{"formula": "triclinic C22H12N2O2S", "sg": "P-1, triclinic", "case": "P = 1 GPa", "xc": "LDA", "calculated minimum vertical band gap [eV]": 0.785}
{"formula": "rhombohedral TiAlCu3", "sg": "R-3m, rhombohedral", "case": "R-3m atomic arrangement with 37% mixed pairs", "xc": "SevenNet-0 (machine-learned potential)", "remark": "doubtful: a label or description may not fit the structure that was computed", "configurational energy relative to the ordered R3m structure containing 57% unlike pairs [meV/atom]": 40.06}
{"formula": "monoclinic V3Ni2", "sg": "C2/c, monoclinic", "xc": "r2SCAN+rVV10", "calculated band-gap energy [eV]": 0.00}
{"formula": "trigonal In2AgAu3Sn3", "sg": "P3m1, trigonal", "case": "under +2.25% shear between [11-20] and [0001]", "xc": "OFR2", "remark": "doubtful", "DOS within ~0.2 eV of E_F [states/eV per atom]": 0.298}
{"formula": "tetragonal Bi2O2Se", "sg": "I4/mmm, tetragonal", "case": "under +1.5% shear between [001] and [100]", "xc": "LAK", "energy difference ΔE with respect to the unstrained lattice [meV/atom]": -0.062, "τ [GPa]": -0.081}
{"formula": "Ta2GaC MAX phase", "sg": "P63/mmc", "case": "-1% biaxial strain in the (0001) plane", "xc": "PBEsol", "DOS within ~0.2 eV of E_F [states/eV per atom]": 0.362, "energy difference ΔE with respect to the unstrained lattice [meV/atom]": 2.745, "mean in-plane stress σ_∥ (positive = tensile) [GPa]": -3.195}
{"formula": "orthorhombic Li9BiSb2", "sg": "Immm, orthorhombic", "case": "(001) in-plane biaxial strain of +1.5%, no out-of-plane cell relaxation", "xc": "SevenNet-l3i5 (machine-learned potential)", "energy difference ΔE with respect to the unstrained lattice [meV/atom]": 2.212, "mean in-plane stress σ_∥ (positive = tensile) [GPa]": 1.258}
{"formula": "D022 NbAl3", "xc": "PBEsol", "volume [Å^3/atom]": 15.7}
{"formula": "tetragonal ErZrBi", "sg": "P4/nmm, tetragonal", "xc": "PET-OMat-S (machine-learned potential)", "second-order elastic constant C44 [GPa]": 22.43, "polycrystalline Poisson's ratio ν (Hill average)": 0.360}
{"formula": "hexagonal Y3FeIn5", "sg": "P-62m, hexagonal", "xc": "PBEsol", "remark": "not the ground state", "magnetic moment per atom [μ_B/atom]": 0.16}
{"formula": "Ag3AlS4", "sg": "I-42m", "xc": "BLYP", "DOS within ~0.2 eV of E_F [states/eV per atom]": 0.756}
{"formula": "orthorhombic InAl3PSb3", "sg": "Pmm2, orthorhombic", "xc": "SOGGA11", "remark": "without LO-TO splitting", "highest-frequency Γ mode without LO–TO splitting [cm⁻¹]": 357}
{"formula": "orthorhombic MgGeSbAs", "sg": "Ama2, orthorhombic", "case": "C2 atomic arrangement with 58% mixed pairs", "xc": "MACE-MPA-0 (machine-learned potential)", "G_H [GPa]": 9.94, "aggregate Young's modulus Y (VRH) [GPa]": 27.70, "Γ-point frequency of the computational cell's topmost phonon branch [cm⁻¹]": 365.1, "configurational energy (I212121 ordering taken as zero) [meV/atom]": 24.25, "polycrystalline Poisson's ratio ν (Hill average)": 0.393, "longitudinal wave speed c_L in a polycrystal [km/s]": 3.667}
{"formula": "K2NiF4-type Ca2GeO4", "case": "+1% axial strain in the [110] direction", "xc": "PET-OMAD-S+D3(BJ) (machine-learned potential)", "energy difference ΔE with respect to the unstrained lattice [meV/atom]": 0.763, "axial stress under uniaxial loading (tensile positive) [GPa]": 2.147}
{"formula": "BaSrHfS4", "sg": "Cmmm", "case": "-0.5% biaxial strain in the (001) plane", "xc": "vdW-DF3-opt2", "remark": "doubtful", "electron band mass [mₑ]": 0.25}
{"formula": "monoclinic ordered Sn0.5Ge0.5", "sg": "C2/m, monoclinic", "case": "+1.6% (001) biaxial strain", "xc": "r2SCAN", "DOS within ~0.2 eV of E_F [states/eV per atom]": 0.022, "energy difference ΔE with respect to the unstrained lattice [meV/atom]": 4.494, "mean in-plane stress σ_∥ (positive = tensile) [GPa]": 1.637}
{"formula": "tetragonal Sr2OTe", "sg": "P4/nmm, tetragonal", "xc": "evGW0@r2SCAN", "calculated band-gap energy [eV]": 3.49}
{"formula": "Sr2Ag2NiO2Se2", "sg": "I4/mmm", "xc": "MACE-MPA-0 (machine-learned potential)", "B_0 [GPa]": 42}
{"formula": "HgS", "sg": "P3m1", "expt.": "HgS (F-43m): volume 25.05 Å³/atom (diffraction)", "xc": "r2SCAN", "volume [Å^3/atom]": 26.2}
{"formula": "trigonal InAl5As3P3", "sg": "P3m1, trigonal", "case": "-1.5% axial strain in the [11-20] direction", "xc": "B3LYP", "calculated band-gap energy [eV]": 1.77}
{"formula": "orthorhombic Ag3BiO4", "sg": "Amm2, orthorhombic", "xc": "AM05", "remark": "doubtful: it includes the strain energy of another functional's geometry", "configurational energy (I-42m ordering taken as zero) [meV/atom]": -7.531}
{"formula": "hexagonal Pd2NCl", "sg": "P-6m2, hexagonal", "xc": "r2SCAN", "remark": "doubtful: it includes the strain energy of another functional's geometry", "E_f [eV per atom]": 0.69}
{"formula": "hexagonal CuAg6Bi2", "sg": "P-62m, hexagonal", "xc": "r2SCAN", "E_f [eV per atom]": 0.17}
{"formula": "cubic HfPdFeGa", "sg": "F-43m, cubic", "xc": "MACE-MPA-0 (machine-learned potential)", "remark": "not the ground state", "G_H [GPa]": 42.05, "aggregate Young's modulus Y (VRH) [GPa]": 114.4, "second-order elastic constant C11 [GPa]": 165.0, "second-order elastic constant C12 [GPa]": 121.6, "second-order elastic constant C44 [GPa]": 65.38, "polycrystalline Poisson's ratio ν (Hill average)": 0.360}
{"formula": "Cu3Ni2", "sg": "P-3m1", "xc": "HSE06", "remark": "doubtful: it includes the strain energy of another functional's geometry", "E_f [eV per atom]": 0.35}
{"formula": "monoclinic Nb2CoAl4", "sg": "Cm, monoclinic", "xc": "PBEsol", "magnetic moment per atom [μ_B/atom]": 0.06}
{"formula": "monoclinic Ca3V2O8", "sg": "C2/m, monoclinic", "case": "uniaxial ε_[010] = -2.25%, ε_⊥ = 0", "xc": "PET-OMat-S (machine-learned potential)", "energy difference ΔE with respect to the unstrained lattice [meV/atom]": 3.088, "axial stress under uniaxial loading (tensile positive) [GPa]": -3.230}
{"formula": "cubic Pd3Se4", "sg": "Fd-3m, cubic", "xc": "HSE06", "minimum optical phonon frequency ω_min at the Γ point (imaginary modes negative) [cm⁻¹]": 85.68}
{"formula": "Ti2Zr2S7Se", "sg": "P3m1", "xc": "rev-vdW-DF2", "E_f [eV per atom]": -1.51}
{"formula": "Lu2Pt2In", "sg": "P4/mbm", "xc": "SevenNet-0 (machine-learned potential)", "remark": "without LO-TO splitting", "highest-frequency Γ mode without LO–TO splitting [cm⁻¹]": 125}
{"formula": "Cu3In2", "sg": "P-3m1", "xc": "HSE06", "DOS within ~0.2 eV of E_F [states/eV per atom]": 0.200}
{"formula": "tetragonal MnCo3Al2Ga2", "sg": "P4mm, tetragonal", "xc": "PBEsol", "magnetic moment per atom [μ_B/atom]": 0.26}